Simulation summary

Calculations on rock-salt InP (Fm-3m) with rev-vdW-DF2 yield a DOS near EF (about ±0.2 eV) of 0.524 states/eV per atom and an average Fermi velocity of 7.456 10⁵ m/s. With DFT-PBE, we obtain for a (110) slab of cubic Fe3Al (Fm-3m) (8.1 Å thick) a DOS near EF (about ±0.2 eV) of 1.003 states/eV per atom, an electron spin polarization in an energy window around EF of -42.52 % and a highest spin moment of any atom of 2.461 μ_B. With DFT-PBEsol, we obtain for a (100) slab of orthorhombic HfSi2 (Fddd) (3.8 Å thick) an E_vac − EF of 3.75 eV. When HfSi2 (Cmcm) is measured, the work function is 4.51 eV (298 K). Calculations on a (010) slab of orthorhombic CsPbBr3 (Pnma) (9.1 Å thick) with PBE+D3 yield an electron affinity (EA) of 2.60 eV. With r²SCAN+SOC, we obtain for HfTiSi2 (Pmn21) a DOS near EF (about ±0.4 eV) of 0.315 states/eV per atom. Calculations on the (010) surface of BaSnS2 (P21/c) (18.7 Å film) with HSE06@PBE yield an ionization potential of 4.30 eV. With RPBE, we obtain for a (001) slab of cotunnite-type SrH2 (Pnma) (10.8 Å thick) an electron affinity (EA) of 1.25 eV. With DFT-PBEsol, we obtain for a (100) slab of orthorhombic Au3In (Pmmn) (9.4 Å thick) a mean nearest-neighbor separation of 2.905 Å, a geometric slab thickness excluding atomic radii of 7.511 Å and a minimum nearest-neighbour distance of 2.890 Å. Calculations on the (010) surface of W5Mo (Cmmm) (6.8 Å film) with rSCAN yield an E_vac − EF of 4.98 eV. With SevenNet-l3i5 (machine-learned potential), we obtain for a neutral Ta-on-Li antisite in ferroelectric LiTaO3 (R3c) (40-atom cell, from the pure elements) a formation enthalpy of 3.86 eV. Calculations on a 2D sheet of trigonal ZrS2 (P-3m1) (1L) with PBE+D3(BJ) yield an energy of cleavage of 0.40 J m-2. Calculations on monoclinic Ru2Cu3Al5 (C2/m) with DFT (r2SCAN) yield a DOS near EF (about ±0.2 eV) of 0.365 states/eV per atom. Calculations on a (110) slab of tetragonal TiRuNiAl (P4mm) (4.3 Å thick) with DFT (r2SCAN) (remark: doubtful: it includes the strain energy of another functional's geometry) yield a surface formation energy of 2.08 J m-2. Calculations on the (010) surface of TaNb2C3 (Immm) (4.4 Å film) with DFT (r2SCAN) yield a DOS near EF (about ±0.2 eV) of 0.364 states/eV per atom. With WC, we obtain for a (100) slab of body-centered tetragonal In (10.1 Å thick) an E_vac − EF of 3.88 eV. In experiments on In (tetragonal, I4/mmm), the work function is 4.12 eV. With RPBE, we obtain for the neutral fluorine interstitial (F_i) in rhombohedral NiO (R-3m) (28-atom supercell) a total spin magnetic moment of the cell of 1 μ_B and a highest spin moment of any atom of 1.393 μ_B. With RPBE, we obtain for a neutral missing tin atom (v_Sn) (site 2 of 2) in trigonal ordered Ge0.75Sn0.25 (P3m1) (32-atom supercell) a DOS near EF (about ±0.4 eV) of 0.239 states/eV per atom. With DFT-PBEsol, we obtain for monoclinic TiIrO4 (P21/c) a DOS near EF (about ±0.4 eV) of 0.380 states/eV per atom. With PET-OMat-S (machine-learned potential), we obtain for a (11-20) slab of hexagonal Tl2VCS (P-6m2) (3.4 Å thick) a surface formation energy of 0.49 J m-2. With DFT-PBEsol, we obtain for a neutral S vacancy in LiSbS3 (R3c) (30-atom cell, from the pure elements) a formation enthalpy of 0.02 eV. With DFT-PBEsol, we obtain for a (010) slab of monoclinic Ge3STe2 (Cm) (6.1 Å thick) an ionization potential of 4.74 eV. Calculations on a neutral Ga vacancy (site 2 of 2) in GaAlAs2 (P1) (36-atom cell) with DFT-PBEsol yield a calculated largest gap near EF of 0.783 eV and a calculated occupied-unoccupied gap of 0.000 eV. With hybrid DFT (HSE06), we obtain for wurtzite CdTe a calculated largest gap near EF of 1.554 eV and a calculated occupied-unoccupied gap of 1.554 eV. Experiment gives CdTe (P63mc) a band gap of 1.47 eV (film, UV-Vis absorption). Calculations on the (110) surface of RhPt (P4/mmm) (9.6 Å film) with revPBE (remark: doubtful: it includes the strain energy of another functional's geometry) yield a surface formation energy of 1.87 J m-2.